Within r²SCAN+D3(BJ), calomel (mercury(I) chloride) is found to have a cell volume per atom of 27.2 Å³/atom. Measurements on it find a volume of 27.35 Å³/atom (diffraction).
Within PBEsol, Cu5Au (C2/m, no. 12) is found to have a cell volume per atom of 12.4 Å³/atom.
ordered PbBeS0.5Se1.5 (P3m1, no. 156) was studied in PET-OMAD-S (machine-learned potential), where its cell volume per atom equals 24.2 Å³/atom.
Within r²SCAN+D3(BJ), ordered ZrS0.5SeTe0.5 (P3m1, no. 156) is found to have a cell volume per atom of 26.4 Å³/atom.